Heusler Co2MnSb in Fm-3m | DFT-PBEsol | net magnetization 1.48 Bohr magnetons per atom
Na4GeO4 in P-1 | mBJ | calculated E_g (direct) 6.509 eV
orthorhombic TaNbRu₅Co in Immm, No. 71, -1.5% strain applied along the [100] axis | MACE-MPA-0 (machine-learned potential) | average volume per atom 14.5 A^3/atom
PbAs2O6 in P-31m, at 7.5 GPa | DFT-PBE | calculated E_g (direct) 2.363 eV
cubic SrSnNbTiO₆ in F4̄3m, No. 216, biaxially strained by +1.5% in the (001) plane | WC | N(E) within ~0.2 eV of E_F 0.271 states/eV per atom
orthorhombic Sn₂GeSiO₈ in Cmm2, No. 35, biaxially strained by -1% in the (001) plane | AM05 | conduction-band effective mass 0.21 m_0
tetragonal InAlPSb in P4̄m2, No. 115 | WC | lowest ω_opt(Γ) (< 0 if imaginary) 44.48 cm⁻¹
WReS3Se in P3m1 | rSCAN | net magnetization 0.13 Bohr magnetons per atom
rhombohedral Li₅CrFe₄O₁₀ in R3̄m, No. 166 | DFT (r2SCAN) | largest local magnetic moment (spin contribution) 4.120 Bohr magnetons
orthorhombic AuAlSe₂ in Pmn2₁, No. 31, +2.4% strain applied along the [100] axis | PBE0@PBE (remark: doubtful: the k-points may have missed a band edge, or a crossing of bands) | calculated band gap 1.75 eV
orthorhombic K₂LiVS₄ in Fddd, No. 70, (001) in-plane biaxial strain of +2%, no out-of-plane cell relaxation | r2SCAN+rVV10 | calculated E_g (direct) 1.846 eV
monoclinic Cd₃ZnTe₂Se₂ in Pm, No. 6 | DFT-PBEsol | average volume per atom 29.3 A^3/atom
monoclinic TaMoAs₂I₂ in Cm, No. 8, +2% [010] uniaxial strain, lateral dimensions fixed | PBE+D3(BJ) | strain energy per atom 3.675 meV atom⁻¹ | σ (uniaxial, tension positive) 2.665 GPa
orthorhombic Ta₂VN₃ in Immm, No. 71 | DFT-PBEsol | average volume per atom 9.9 A^3/atom
monoclinic InAl₃AsBi₃ in Cm, No. 8, biaxially strained by +1.2% in the (001) plane | DFT-PBEsol | average volume per atom 31.1 A^3/atom
MoSi2-type HfPd₂ | DFT (r2SCAN) | average volume per atom 16.8 A^3/atom
tetragonal Cs₂Mg₂SbBi in P4mm, No. 99 | PET-OMat-S (machine-learned potential) | polycrystalline shear modulus in the Voigt-Reuss-Hill approximation 10.84 GPa | E_Hill 26.31 GPa | c11 38.79 GPa | c12 6.81 GPa | c13 9.14 GPa | c33 17.86 GPa
monoclinic MgZn₇Se₈ in Pm, No. 6 | DFT-PBEsol | average Se-site bond length (4 nearest neighbors) 2.460 Å
AlSiGeTaO8 in I-4m2, -0.5% biaxial strain in the (001) plane | DFT (r2SCAN) | strain energy per atom 0.845 meV atom⁻¹ | average in-plane stress (tensile positive) -2.335 GPa
TiIr2PtSi4 in Pm | DFT-PBEsol | N(E) within ~0.2 eV of E_F 0.470 states/eV per atom
Na2NiO2 in I4/mmm | PET-OMat-S (machine-learned potential) (remark: not the ground state) | polycrystalline shear modulus in the Voigt-Reuss-Hill approximation 29.08 GPa | E_Hill 72.14 GPa | c11 70.48 GPa | c12 21.23 GPa | c13 26.75 GPa | c33 153.7 GPa
CsH2PO4 in P21, -0.8% biaxial strain in the (001) plane | DFT-PBEsol | average volume per atom 14.3 A^3/atom [observed: unstrained CsH2PO4 (P21): volume = 14.64 Å³/atom (diffraction)]
cubic barium zirconate | DFT-PBE | average volume per atom 15.3 A^3/atom [observed: volume = 14.73 Å³/atom (diffraction)]
trigonal MgB₂F₈ in P3̄m1, No. 164 | r2SCAN+D3(BJ) (remark: doubtful: it includes the strain energy of another functional's geometry) | ΔH_f -3.27 eV per atom
orthorhombic Ca₃Y₃Sn₂ in Pmmm, No. 47 | DFT-PBEsol | N(E) within ~0.2 eV of E_F 1.008 states/eV per atom
orthorhombic ZrSi₂O₆ in C222, No. 21, strained +4.5% in shear between [001] and [100] | DFT-PBE | mean nearest-neighbour distance 1.667 Å | minimum first-shell distance around Si 1.625 Å | longest Si–neighbour distance in the first coordination sphere 1.634 Å
orthorhombic FePt₂Ni in Pmmm, No. 47, -2.4% strain applied along the [001] axis | DFT-PBE | calculated band gap 0.00 eV
cubic titanium dioxide in Fm3̄m, No. 225 | revPBE | conduction-band effective mass 0.77 m_0 [observed: TiO2 (anatase, I41/amd): electron mass = 1 m_e (single crystal)]
orthorhombic CoIr₂Si₆ in Immm, No. 71 | DFT (LDA) | N(E) within ~0.2 eV of E_F 0.353 states/eV per atom
CsAgO in I4/mmm, started as I4/mmm | mBJ | calculated band gap 2.59 eV
NiCuAl2 in Imm2 | DFT-PBE | lattice parameter a 2.774 Å | lattice constant b 7.869 Å | lattice parameter c 4.811 Å | volumetric mass density 5.572 g/cm³ | mean nearest-neighbour distance 2.508 Å
cubic nickel in Im3̄m, No. 229 | AM05 | net magnetization 0.57 Bohr magnetons per atom [observed: Ni (bcc, Im-3m): saturation moment per atom = 0.52 μB (film, grown on GaAs(100), thickness up to 3.5 nm)]